Calculated properties

Compound & Symmetry & Case & lab value & Functional & Result \\
\hline
ZnGeO3 ilmenite & - & - & - & DFT-HSE06 & calculated widest DOS gap near the Fermi level EF 4.334 eV; calculated E_LUMO − E_HOMO 4.334 eV \\
Pb2CdS2Se & P3m1, No. 156 & neutral Se-on-S antisite defect (Se_S) (next to 3 Cd and 3 Pb), supercell of 24 atoms & - & DFT (LDA) & calculated widest DOS gap near the Fermi level EF 0.341 eV; calculated E_LUMO − E_HOMO 0.341 eV \\
ordered Mg0.25Zn0.75S & Pm, No. 6 & S-site Cl (Cl_S) (site 1 of 4), 1 in every 16 substituted & Mg0.25Zn0.75S (alloy, P63mc): band gap 3.95 eV (film, 300 K, optical transmission) & DFT-PBEsol & calculated widest DOS gap near the Fermi level EF 2.178 eV; calculated E_LUMO − E_HOMO 0.000 eV \\
Sr2CaF6 & P-3m1, No. 164 & neutral missing Sr atom (v_Sr), supercell of 36 atoms & - & HSE06+D3(BJ) & calculated widest DOS gap near the Fermi level EF 8.688 eV; calculated E_LUMO − E_HOMO 0.102 eV; M_tot per cell 2 μB; highest spin moment of any atom 0.423 μB \\